Simulation summary

* Sr [Fm-3m]: revPBE+D3 bulk modulus B0 12 GPa; vs measured: bulk modulus = 11.61 GPa (fcc, 298 K, annealed)
* rock-salt LaTe [Fm-3m]: MS2 bulk modulus B0 60 GPa; vs measured: bulk modulus = 60.6 GPa
* rock-salt PbSe [Fm-3m]: r2SCANh bulk modulus B0 53 GPa; vs measured: bulk modulus = 54 GPa (clausthalite)
* AlScO3 perovskite [Pnma, no. 62]: rev-vdW-DF2 bulk modulus B0 215 GPa; vs measured: bulk modulus = 218 GPa (orthorhombic perovskite, 298 K)
* C15 CaAl2 [Fd-3m]: B3LYP bulk modulus B0 53 GPa; vs measured: bulk modulus = 47 GPa
* rock-salt CrN [Fm-3m, no. 225]: HSE06+D3 bulk modulus B0 291 GPa; vs measured: bulk modulus = 257 GPa (powder, 300 K, synchrotron X-ray diffraction in a large-volume press)
* cubic CaF2: revTPSS bulk modulus B0 81 GPa; vs measured: bulk modulus = 86 GPa (fluorite, equation of state)
* δ-NbN: PBE+D3 bulk modulus B0 328 GPa; vs measured: bulk modulus = 319 GPa (on a polycrystal)
* Eu3Fe5O12 (europium iron oxide) [Ia-3d, no. 230]: DFT-LDA bulk modulus B0 138 GPa; vs measured: bulk modulus = 155 GPa (garnet, single crystal, 298 K, from single-crystal stiffnesses)
* BaZnF4 (barium zinc fluoride) [Cmc21, no. 36]: r2SCAN+rVV10 bulk modulus B0 63 GPa
* B3 AlAs: PET-MAD, Reuss's bound at 300 K, on a structure that the potential relaxed and DFT didn't bulk modulus B0 67 GPa; vs measured: bulk modulus = 77 GPa (zincblende)
* Mg48Si34O147H62 [Pm, no. 6]: HSE06+D3, Reuss's bound, as under hydrostatic pressure bulk modulus B0 67 GPa